Simulation summary

| Formula | Space group | System | experimental value | Functional | Atomic volume [Å³ per atom] |
|---|---|---|---|---|---|
| monoclinic MgGaInSe2Te2 | C2, monoclinic | - | - | r²SCAN | 30.6 |
| rhombohedral La2Co3Ni | R-3m, rhombohedral | - | - | MACE-MPA-0 (machine-learned potential) | 16.3 |
| rhombohedral PdPbF6 | R-3m, rhombohedral | - | - | r²SCAN | 13.4 |
| monoclinic MgSnPAs | Cc, monoclinic | - | - | PET-OMat-S (machine-learned potential) | 27.0 |
| tetragonal KAgO | P4/nmm, tetragonal | - | KAgO (I-4m2): volume 22.34 Å³/atom (diffraction) | HSE | 17.4 |
| AuSnSb | P3m1 | - | - | LDA | 23.7 |
| monoclinic Mg2Zn2S2SeTe | Pm, monoclinic | - | - | PBEsol+D3(BJ) | 23.3 |
| tetragonal Ta2MoNi | P4/mmm, tetragonal | - | - | vdW-DF3-opt1 | 15.3 |
| orthorhombic BaSrCdSb2 | Cmc21, orthorhombic | - | - | HSE | 35.7 |
| chalcopyrite CdGeP2 | - | +1% biaxial strain in the (001) plane | unstrained CdGeP2 (I-42d): volume 22.15 Å³/atom (diffraction) | PBE0 | 22.6 |
| monoclinic Ta5Pt | C2/m, monoclinic | +0.75% biaxial strain in the (100) plane | - | GGA-PBEsol | 17.3 |
| trigonal GaBP2 | P3m1, trigonal | +1% uniaxial strain along [1-100] | - | MS-PBEl | 15.9 |
| Ta8Ni3C | P422 | - | - | GGA-PBEsol | 14.6 |
| trigonal Hf3Pt2SSe9 | P3m1, trigonal | -1% uniaxial strain along [1-100] | - | r²SCAN+rVV10 | 23.5 |
| trigonal Ga6N3PAs2 | P31m, trigonal | - | - | PET-OMAD-S (machine-learned potential) | 16.2 |
| rhombohedral CsKSe | R-3m, rhombohedral | - | - | GGA-PBEsol | 42.1 |